At the PBEsol level, the FeCa$_4$O$_5$ (110) surface (I4/m, no. 87) (10.4 Å thick film) shows a density of states within about 0.2 eV of the Fermi energy of 0.238 states/eV per atom and a spin polarisation of the electronic states near the Fermi level of -71.29 %.
At the r2SCAN level, a neutral Ni vacancy in Nb6NiCu (I4/mmm) (32-atom cell) shows a density of states within about 0.4 eV of the Fermi energy of 0.938 states/eV per atom.
At the r²SCAN+rVV10 level, the (100) surface of CaPtGe (Imm2) (4.3 Å film) shows a density of states within about 0.2 eV of the Fermi energy of 0.324 states/eV per atom.
At the rev-vdW-DF2 level, RhTiAs (P31m, no. 157) shows a density of states within about 0.4 eV of the Fermi energy of 0.741 states/eV per atom.
At the r2SCAN level, Al$_3$CuTi$_4$ (R3m, no. 160) shows a lattice parameter along the a axis of 2.867 Å, a cell length c of 54.03 Å, a density of 4.352 g/cm^3, an avg. NN distance r$_{NN}$ of 2.759 Å and a smallest interatomic separation of 2.615 Å.
At the rVV10 level, a Sn-on-Bi substitution (site 3 of 4) in Bi$_4$Sb$_2$S$_2$Te$_7$ (P1, no. 1) (1 of 8 replaced) shows a calculated widest DOS gap near the Fermi level E$_F$ of 0.231 eV and a calculated gap between the highest occupied and lowest unoccupied levels of 0.000 eV.
At the PET-OMat-S (machine-learned potential) level, Ni$_4$Co$_4$PtFe$_7$Pd$_4$ (I4mm, no. 107) shows a transverse acoustic velocity v$_T$ in polycrystalline form of 2.128 km/s and a Debye temperature from elastic constants of 308.3 K.
At the PET-MAD-S 1.6 (machine-learned potential) level, neutral interstitial N in CuTi$_4$Se$_8$ (I$\bar{4}$m2, no. 119) (26-atom host supercell, chemical potentials taken from the elemental phases) shows a formation energy E$_f$ of 0.78 eV.
According to HSE06, the cobalt ditelluride (110) surface (C2/m, no. 12) (10.0 Å thick film) has a calculated E$_{gap}$ of 0.00 eV. Measurements on bulk CoTe2 (Pnnm) find a band gap of 0 eV (a metal, no gap).
According to r²SCAN+D3(BJ), In$_2$Lu$_4$C$_3$At$_6$ (C2/m, no. 12) has an average volume per atom of 26.5 Å3/atom.
According to PET-OMat-S (machine-learned potential), a Cr-on-Mo substitution in Fe$_2$MoV$_5$ (I4/mmm, no. 139) (1 of 4 replaced) has a substitution energy of -0.18 eV.
According to r²SCAN+D3(BJ), rhombohedral Na2ScO6I (R-3, rhombohedral) has a calculated lowest direct bandgap of 3.246 eV.
At the r2SCAN level, a neutral Co vacancy (next to 8 Co and 4 Pd) in Pd$_3$Co$_5$ (I4/mmm, no. 139) (32-atom cell, Pd-rich growth conditions) shows a formation energy E$_f$ of 1.35 eV.
According to WC, Au$_2$Ag$_4$Pd$_3$Mn$_2$ (C2/m, no. 12) has a density of states within about 0.4 eV of the Fermi energy of 0.374 states/eV per atom, a spin polarisation of the electronic states near the Fermi level of -25.76 % and a maximum local spin moment of 4.137 μB.
According to PBEsol, Ga substituting for Ge (site 2 of 3) in ZrMn6Ge6 (P6/mmm) (16.7% Ga) has a density of states within about 0.4 eV of the Fermi energy of 0.630 states/eV per atom, a spin polarisation of the electronic states near the Fermi level of 25.47 %, a total spin magnetic moment of the cell of 11.32 μB and a maximum local spin moment of 1.999 μB.
According to r²SCAN+SOC, the (010) surface of Ag2H2F5 (Immm) (4.8 Å film) (remark: doubtful: it includes the strain energy of another functional's geometry) has a surface energy per unit area of 0.17 J/m2.
According to r2SCAN, a Sb-on-Te substitution (next to 2 Cd and 2 Zn) in ZnCdTe$_2$ (C2, no. 5) (doped with 8.33% antimony) has a lattice parameter along the a axis of 6.275 Å, a cell parameter along the b axis of 19.29 Å, a cell length c of 6.279 Å, an average distance from the impurity site to the 4 nearest atoms of 2.692 Å and a volume change per atom of -0.332 %.
According to vdW-DF-cx, the Zn$_2$Zr$_3$La$_2$ (11$\bar{2}$0) surface (R3m, no. 160) (12.7 Å thick film) has a density of states within about 0.2 eV of the Fermi energy of 1.040 states/eV per atom.
According to WC, the HgMgTe$_2$ (100) surface (Pmn2$_1$, no. 31) (6.9 Å thick film) has a calculated E$_{gap}$ of 1.70 eV.
At the SevenNet-l3i5 (machine-learned potential) level, Zr$_6$C$_3$N$_2$ (C2/m, no. 12) (remark: without LO-TO splitting) shows a top zone-centre optical mode of 543 cm⁻¹.
According to SOGGA, Ga substituting for B (site 2 of 3) in AlB5N6 (C2) (1 in 20) has a calculated widest DOS gap near the Fermi level E$_F$ of 3.266 eV and a calculated gap between the highest occupied and lowest unoccupied levels of 3.266 eV.
According to MS0, a Ta-on-Zr substitution in CuPd$_2$Zr (Pmmn, no. 59) (1 of 8 replaced) has a density of states within about 0.4 eV of the Fermi energy of 0.400 states/eV per atom.
At the PBEsol level, Zn2SnS4 (P-42m) shows an average volume per atom of 21.6 Å3/atom.
According to HSE06, the PtNa$_2$S$_2$ (100) surface (Immm, no. 71) (10.6 Å thick film) (remark: doubtful: it includes the strain energy of another functional's geometry) has a surface energy per unit area of 1.35 J/m2.
At the HSE06 level, Sn$_5$GeSi$_4$ (Cm, no. 8) shows a calculated widest DOS gap near the Fermi level E$_F$ of 0.846 eV and a calculated gap between the highest occupied and lowest unoccupied levels of 0.846 eV.
At the r2SCAN level, the (11-20) surface of KUF6 (R-3) (3.8 Å film) shows a maximum local spin moment of 0.870 μB.
According to PBEsol, AlGaO$_3$ (Cm, no. 8) has a calculated widest DOS gap near the Fermi level E$_F$ of 2.877 eV and a calculated gap between the highest occupied and lowest unoccupied levels of 2.877 eV. Experiment gives AlGaO3 (alloy, R-3c) a band gap of 6.45 eV (film, XPS energy-loss onset).
At the HSE06 level, the (100) surface of InGa3N4 (I-42m) (11.6 Å film) shows a calculated lowest direct bandgap of 1.596 eV. Measurements on In0.25Ga0.75N (alloy, wurtzite, P63mc) find a band gap of 2.71 eV (film, spectroscopic ellipsometry).
At the r²SCAN+D4 level, the (110) surface of Mg2Zn3Al2 (C2/m) (11.1 Å film) shows a work function of 3.63 eV.
At the HSE06 level, Y3ScAl4 (Im-3m) shows an average volume per atom of 22.2 Å3/atom.
According to rMGGAC, the (101) surface of CrAl (P4/nmm) (10.6 Å film) has a work function of 3.77 eV.
According to BEEF-vdW, a sheet of InSbTe2 (P21/m) (1 layer) has a ΔH$_f$ of -0.11 eV per atom.